DFT results

ordered Zn0.25Cd0.75Se (P-43m, cubic) / PBEsol / volume 26 Å³ per atom
Co4HfSi4Zr (C2/m, monoclinic) / PBEsol / volume 13 Å³ per atom
NNbO (C2/m, monoclinic) / PBE / volume 14 Å³ per atom; vs experimental value: NNbO (P21/c): volume = 10.65 Å³/atom (diffraction)
tolbachite (cupric chloride) (C2/m, monoclinic) / PBE+D3(BJ) (remark: doubtful: a missing or small moment may come from starting with too little spin, or none) / volume 21 Å³ per atom; vs experimental value: volume = 21.92 Å³/atom (diffraction)